We ran r2SCAN on Mg4GeSe5 (No. 87) (+1% biaxial strain in the (001) plane) (remark: without LO-TO splitting) and found that its top optical phonon is 220 cm⁻¹.
When MgPt4AgSb (No. 123) is calculated with PET-OMat-S (machine-learned potential) (remark: without LO-TO splitting), the top optical phonon is 247 cm⁻¹.
We ran PBEsol on B6P2AsSb3 (No. 156) (remark: without LO-TO splitting) and found that its top optical phonon is 748 cm⁻¹.
When Si2Ge3C (Imm2) (+2.25% shear strain between [010] and [100]) is calculated with LDA (remark: without LO-TO splitting), the top optical phonon is 656 cm⁻¹.
When CaGeIn4S8 (R3m) is calculated with r2SCAN (remark: without LO-TO splitting), the top optical phonon is 355 cm⁻¹.
When Hf2Zr2CN3 (No. 164) is calculated with HSE06 (remark: without LO-TO splitting), the top optical phonon is 710 cm⁻¹.
When SiN2 (No. 205) (+1% uniaxial strain along [111]) is calculated with PBEsol (remark: without LO-TO splitting), the top optical phonon is 1018 cm⁻¹.
When 4H-zinc sulfide (+3.6% biaxial strain in the (0001) plane) is calculated with PBEsol (remark: without LO-TO splitting), the top optical phonon is 327 cm⁻¹. Experimentally, unstrained ZnS (F-43m) has a highest zone-centre phonon of 277.5 cm⁻¹ (16 K, Raman scattering).
We ran PBEsol on CdCo2O3 (P3m1) (remark: not the ground state; without LO-TO splitting) and found that its top optical phonon is 504 cm⁻¹.
We ran WC on NiAs-type PtSn (P63/mmc) (-0.8% biaxial strain in the (11-20) plane) (remark: without LO-TO splitting) and found that its top optical phonon is 192 cm⁻¹.
We ran PET-OMat-S+D3(BJ) (machine-learned potential) on MgCdZn4S6 (No. 25) (remark: without LO-TO splitting) and found that its top optical phonon is 407 cm⁻¹.
When TlIrTe2 (No. 164) is calculated with SevenNet-0 (machine-learned potential) (remark: without LO-TO splitting), the top optical phonon is 128 cm⁻¹.
We ran MACE-MPA-0 (machine-learned potential) on CuZn3Te4 (No. 215) (-1% biaxial strain in the (110) plane) (remark: without LO-TO splitting) and found that its top optical phonon is 170 cm⁻¹.
When Ca2PdAu (No. 225) is calculated with r2SCAN (remark: without LO-TO splitting), the top optical phonon is 212 cm⁻¹.
We ran r2SCAN on SrRhO6I (No. 149) (remark: without LO-TO splitting) and found that its top optical phonon is 671 cm⁻¹.
When AuCu4 (No. 87) is calculated with EAM (force field) (remark: without LO-TO splitting), the top optical phonon is 221 cm⁻¹.
We ran SOGGA on BeZn2S2Se (I-4m2) (remark: without LO-TO splitting) and found that its top optical phonon is 547 cm⁻¹.
When B5N2P2As (No. 119) (-3% uniaxial strain along [001]) is calculated with PBEsol (remark: without LO-TO splitting), the top optical phonon is 928 cm⁻¹.
When NbRuCu (No. 107) is calculated with PBEsol (remark: without LO-TO splitting), the top optical phonon is 241 cm⁻¹.
When Ag2Mg2In2TeSe5 (No. 1) is calculated with r2SCAN (remark: without LO-TO splitting), the top optical phonon is 296 cm⁻¹.
We ran PET-MAD-S 1.6 (machine-learned potential) on Sc2TeS (No. 194) (remark: without LO-TO splitting) and found that its top optical phonon is 334 cm⁻¹.
When LaIn2Al (No. 123) is calculated with vdW-DF2 (remark: without LO-TO splitting), the top optical phonon is 149 cm⁻¹.
When MgCdTe2 (No. 115) (+3% biaxial strain in the (001) plane) is calculated with PBEsol (remark: without LO-TO splitting), the top optical phonon is 240 cm⁻¹.
We ran PBEsol on Ga4AsP3 (No. 121) (remark: without LO-TO splitting) and found that its top optical phonon is 373 cm⁻¹.
When CsRb2Ir3S6 (No. 8) is calculated with PET-MAD-S 1.6+D3(BJ) (machine-learned potential) (remark: without LO-TO splitting), the top optical phonon is 346 cm⁻¹.
We ran r2SCAN on B1 titanium carbide (+1.5% uniaxial strain along [001]) (remark: without LO-TO splitting) and found that its top optical phonon is 514 cm⁻¹.
When Ca2Mg2AsS2Cl (No. 44) is calculated with r2SCAN+D3(BJ) (remark: without LO-TO splitting), the top optical phonon is 322 cm⁻¹.
We ran HSE12s on CrAlH6 (R-3) (remark: without LO-TO splitting) and found that its top optical phonon is 2088 cm⁻¹.
We ran PET-OMat-S (machine-learned potential) on Ta2Mo3N5 (No. 187) (remark: without LO-TO splitting) and found that its top optical phonon is 599 cm⁻¹.
When PdCoSi2 (No. 4) is calculated with MACE-MPA-0 (machine-learned potential) (remark: without LO-TO splitting), the top optical phonon is 363 cm⁻¹.
We ran SOGGA on Li3Tl (No. 225) (remark: without LO-TO splitting) and found that its top optical phonon is 357 cm⁻¹.
We ran HSE06 on PbGeTe4 (No. 97) (+1% biaxial strain in the (001) plane, other dimensions held) (remark: without LO-TO splitting) and found that its top optical phonon is 182 cm⁻¹.